Simulation summary

Within r2SCAN, orthorhombic AlInGa4P2As4 (C222, No. 21) is found to have an average volume per atom of 22.8 Å³/atom.
Within HSE06, trigonal Lu<sub>2</sub>In<sub>3</sub>Ga<sub>3</sub>N<sub>8</sub> (P3m1) is found to have a theoretical bandgap energy of 1.59 eV.
Within Hartree-Fock, trigonal MgHgZnSe<sub>3</sub> (P3m1) ((11-20) plane strained biaxially by -1%) is found to have an average volume per atom of 27.7 Å³/atom.
tetragonal LiCaAs (P4/nmm) was studied in PET-MAD-S 1.6 (machine-learned potential) (remark: without LO-TO splitting), where its ω<sub>max</sub>(Γ) equals 375 1/cm.
In2CdF4 (I4/mmm) (+3.6% biaxial strain in the (001) plane) was studied in r2SCAN+rVV10, where its softest optical mode frequency at q = 0 (negative if unstable) equals 55.54 1/cm.
CaAs2O6 (C2/m) was studied in HSE06, where its average volume per atom equals 15.1 Å³/atom.
cubic Rb<sub>2</sub>SCl<sub>6</sub> (Fm-3m) ([111] axis strained by +1%, remaining dimensions unchanged) was studied in HSE06, where its theoretical smallest direct gap equals 3.095 eV.
Within vdW-DF-C09, tetragonal Rb<sub>6</sub>Au<sub>4</sub>BrCl (I4/mmm) is found to have a ΔE<sub>f</sub> of -0.87 eV per atom.
Within MEAM (force field), zinc-blende AlN ((001) plane strained biaxially by +3%) is found to have an average volume per atom of 10.5 Å³/atom. Experimentally, unstrained AlN (P63mc) has a volume of 10.43 Å³/atom (diffraction).
Cd4MgS4Se (R3m) was studied in r2SCAN (remark: without LO-TO splitting), where its ω<sub>max</sub>(Γ) equals 367 1/cm.
Within LDA, Fe3CoMn2 (P4/mmm) (at 10 GPa) (remark: doubtful) is found to have an average volume per atom of 9.5 Å³/atom.
Within HSE06, orthorhombic Cd<sub>2</sub>HgZnSe<sub>4</sub> (Pmm2) is found to have a lattice parameter a of 4.260 Å, a unit-cell parameter b of 8.538 Å, a lattice constant c of 6.054 Å, a D<sub>calc</sub> of 6.083 g/cc, a nearest-neighbor distance averaged over all atoms of 2.569 Å and an average distance between Se and its 4 nearest neighbours of 2.617 Å.
Within PET-MAD-S 1.6 (machine-learned potential), Sr2CdSb2 (Cmc21) (+0.5% uniaxial strain along [001]) is found to have an energy relative to the unstrained structure of 0.059 meV per atom and a uniaxial stress (tension positive) of 0.116 GPa.
Within GAM, orthorhombic YCuAg<sub>3</sub>Zn<sub>2</sub> (Fmm2) is found to have a D(E) averaged from about 0.4 eV below to about 0.4 eV above E<sub>F</sub> of 0.466 states/eV per atom and an enthalpy of mixing ΔH<sub>mix</sub> from the I4/mmm end members YCu<sub>4</sub>Zn<sub>2</sub> and YAg<sub>4</sub>Zn<sub>2</sub> of 16.62 meV per atom.
Within GAM, CsBe4P3 (P4/mmm) (-1% uniaxial strain along [100]) is found to have a theoretical smallest direct gap of 0.589 eV.
IrCoGeSi (Pmn21) (on the lattice of IrPdGeSi) was studied in r2SCAN+rVV10, where its D(E) averaged from about 0.2 eV below to about 0.2 eV above E<sub>F</sub> equals 0.738 states/eV per atom.
Within PBEsol, rhombohedral TiIr<sub>3</sub> (R-3m) is found to have a C<sub>33</sub> of 671.3 GPa, a C<sub>44</sub> of 160.5 GPa, a Hill-averaged Poisson ratio of 0.264, a polycrystalline longitudinal elastic wave velocity v<sub>l</sub> of 5.592 km/s, a polycrystalline transverse sound velocity of 3.168 km/s and a Debye temperature Θ<sub>D</sub> from the average sound velocity of 434.2 K.
Within LDA, monoclinic PdTeSe (P2<sub>1</sub>/c) (uniaxial strain ε = +1.6% along [010]) (remark: doubtful: this method may have relaxed the cell to another structure than the given one) is found to have an average volume per atom of 21.1 Å³/atom.
trigonal CsZnBiF<sub>6</sub> (P312) was studied in HSE06, where its theoretical bandgap energy equals 5.87 eV.
Within HSE06, tetragonal IrCuAl<sub>3</sub> (I4mm) is found to have a ΔE<sub>f</sub> of -0.48 eV per atom.
Within PET-MAD-S 1.6 (machine-learned potential), tetragonal KNaLi<sub>2</sub>Te<sub>2</sub> (P4mm) is found to have an incompressibility of 23 GPa.
rhombohedral KMg<sub>4</sub>Sb<sub>3</sub> (R-3m) was studied in PBEsol (remark: doubtful), where its ε<sub>s</sub> equals 14.6.
Within WC, tetragonal Cs<sub>2</sub>TaOBrF<sub>4</sub> (I4mm) is found to have a directional harmonic mean hole mass ⟨1/m<sub>h</sub>*⟩⁻¹ of 1.661 m₀, a C<sub>11</sub> of 37.02 GPa, a C<sub>12</sub> of 10.18 GPa, a C<sub>13</sub> of 6.27 GPa and a C<sub>33</sub> of 9.17 GPa.
Within SevenNet-0 (machine-learned potential), orthorhombic WIr<sub>2</sub> (Cmcm) is found to have a ΔE<sub>f</sub> of -0.41 eV per atom.